Formula, Symmetry, System, Theory, Remark, Result, lab value
MgTaIr2, P4/mmm, "(110) surface, 6.3 Å film", DFT (r2SCAN), -, "near-Fermi-level density of states (DOS, window half-width ≈ 0.2 eV) 0.764 states/eV per atom", -
GdKTe4, "P4/nbm, No. 125", "(100) surface plane, 6.7-Å-thick slab", PBEsol+SOC, -, max. atomic spin moment ms 6.729 μ_B; maximum absolute site-resolved orbital moment m_orb 0.109 μ_B, -
AlC2STi4, "P-6m2, No. 187", -, DFT (r2SCAN), -, volume 13.2 Å^3/atom, -
HfSeTe, "P21/m, No. 11", -, DFT (LDA), -, calculated bandgap 0.00 eV, -
BaFeH8Mg2, "P-3m1, No. 164", -, PBEsol+DMFT, -, highest long-lived on-site d-electron moment in the paramagnetic (PM) phase 0.033 μ_B; maximum instantaneous local moment of a d shell 1.306 μ_B, -
As2S6Sn3, "P-3, No. 147", "(10-11) surface plane, 4.4-Å-thick slab", hybrid DFT (HSE06), -, calculated smallest direct gap 1.391 eV, -
CuMg5Rh6, "Immm, No. 71", "(001) surface plane, 19.4-Å-thick slab", hybrid DFT (HSE06), -, "near-Fermi-level density of states (DOS, window half-width ≈ 0.2 eV) 0.518 states/eV per atom", -
AlB2-type magnesium diboride, "P6/mmm, No. 191", "Y substituting for Mg (Y_{Mg}), on 1 of 8 sublattice sites", DFT (r2SCAN), -, substitutional energy -1.26 eV, -
CoRh4, "I4/m, No. 87", "(110) surface plane, 8.3-Å-thick slab", HISS, -, "near-Fermi-level density of states (DOS, window half-width ≈ 0.2 eV) 0.345 states/eV per atom; spin polarisation in the vicinity of the Fermi level -49.75 %; max. atomic spin moment ms 2.493 μ_B", -
BaCaO12Sr2Ti2Zr2, "R3m, No. 160", -, DFT (r2SCAN), -, density 5.140 g cm⁻³; average nearest-neighbor distance ⟨dNN⟩ 2.108 Å; cell parameter a 5.703 Å; cell length c 28.31 Å; average distance d_avg from Sr to the 12 nearest atoms 2.850 Å; average distance d_avg from Ca to the 12 nearest atoms 2.884 Å, -
Y4ScCu5, P4/mmm, "(110) surface, 7.2 Å film", HSE12, doubtful, "near-Fermi-level density of states (DOS, window half-width ≈ 0.2 eV) 0.535 states/eV per atom", -
PtTa, "P4/mmm, No. 123", "(101) surface plane, 4.6-Å-thick slab", r²SCAN+SOC, -, specific surface energy 2.23 J/m², -
Bi2BrO4Sm, "P4/mmm, No. 123", -, hybrid DFT (HSE06), -, "near-Fermi-level density of states (DOS, window half-width ≈ 0.4 eV) 0.270 states/eV per atom; spin polarisation in the vicinity of the Fermi level 100 %; max. atomic spin moment ms 4.973 μ_B", -
BaInRh2, "P63/mmc, No. 194", "(10-10) surface plane, 8.0-Å-thick slab", HISS, -, calculated bandgap 0.00 eV, -
CsPdRbS2, "Imm2, No. 44", "(010) surface plane, 11.0-Å-thick slab", r²SCAN+SOC, -, electron affinity 3.42 eV, -
N4NbTa2V, "Pmm2, No. 25", "P substituting for N (P_{N}) (next to 1 Nb, 3 Ta and 2 V), on 1 of 16 sublattice sites", hybrid DFT (HSE06), -, substitutional energy 2.59 eV, -
OTi3Zn2, "P4132, No. 213", -, DFT (r2SCAN), -, "near-Fermi-level density of states (DOS, window half-width ≈ 0.4 eV) 0.820 states/eV per atom", -
Cd6SSe2Te3, "Pmm2, No. 25", "neutral S interstitial (S_{i}), 24-atom simulation cell, with respect to the elemental phases", DFT-PBEsol, -, E_f 0.77 eV, -
AgCdCsTe2, "I-4m2, No. 119", -, hybrid DFT (HSE06), -, volume 34.7 Å^3/atom, -
Rh3Ti, "Pm-3m, No. 221", "Mo substituting for Ti (Mo_{Ti}), on 1 of 8 sublattice sites", DFT (r2SCAN), -, cell parameter a 3.821 Å; mean distance between the dopant and its 12 nearest neighbours 2.690 Å; volumetric strain based on volume per atom 0.028 %, -
ZnHg2In3P3S3, Cm, -, WC, -, hole effective mass (harmonic mean over directions) 0.154 m₀, -
AgGa2LiS4, "I-4, No. 82", -, hybrid DFT (HSE06), -, calculated maximum gap around the Fermi energy 3.249 eV; calculated energy gap between occupied and unoccupied states 3.249 eV, -
Mo3N2, "R-3m, No. 166", -, DFT (r2SCAN), -, "near-Fermi-level density of states (DOS, window half-width ≈ 0.4 eV) 0.509 states/eV per atom", -
Bi4GeTe7, "P-3m1, No. 164", "Au substituting for Bi (Au_{Bi}) (site 2 of 2), on 1 of 12 sublattice sites", DD-RSH-CAM, -, calculated maximum gap around the Fermi energy 0.407 eV; calculated energy gap between occupied and unoccupied states 0.191 eV, "undoped Bi4GeTe7 (P-3m1): band gap 0.21 eV (powder, temperature dependence of resistivity in the intrinsic region)"
Ba3Ir4Ge16, Fmmm, "neutral Ge vacancy (site 1 of 4), 46-atom cell", rev-vdW-DF2, -, "near-Fermi-level density of states (DOS, window half-width ≈ 0.4 eV) 0.398 states/eV per atom", -
FeZn2, "I41/amd, No. 141", "(001) surface plane, 21.8-Å-thick slab", MACE-MPA-0 (machine-learned potential), -, specific surface energy 1.59 J/m², -
BiHInRb, "R3m, No. 160", "Te substituting for Bi (Te_{Bi}), on 1 of 8 sublattice sites", DFT-PBEsol, "doubtful: the moment doesn't fit the electron count, so bands are partly filled on this k-mesh", total spin moment per cell 0.554 μ_B; max. atomic spin moment ms 0.046 μ_B, -
S4Se2TaW2, "Cm, No. 8", "neutral S vacancy (V_{S}) (site 2 of 4), 27-atom simulation cell, with respect to the elemental phases", DFT (LDA), doubtful: it includes the strain energy of another functional's geometry, E_f 3.90 eV, -
TaSn2, P6222, "(11-20) surface, 11.6 Å film", DFT (r2SCAN), -, average nearest-neighbor distance ⟨dNN⟩ 2.855 Å; film thickness t from the outermost nuclear positions 10.93 Å; min. internuclear distance 2.736 Å, -
Ge11Si3Sn2, "Pm, No. 6", -, hybrid DFT (HSE06), -, calculated maximum gap around the Fermi energy 0.371 eV; calculated energy gap between occupied and unoccupied states 0.371 eV, -
FrCdP, P4/nmm, "(100) surface, 20.2 Å film", HSEsol+SOC, -, VBM depth below vacuum 3.21 eV, -
elemental barium, -, "slab cut parallel to the (0001) plane, ~14 Å thick, outermost Ba replaced by Eu", DFT (r2SCAN), doubtful, "near-Fermi-level density of states (DOS, window half-width ≈ 0.2 eV) 1.279 states/eV per atom", -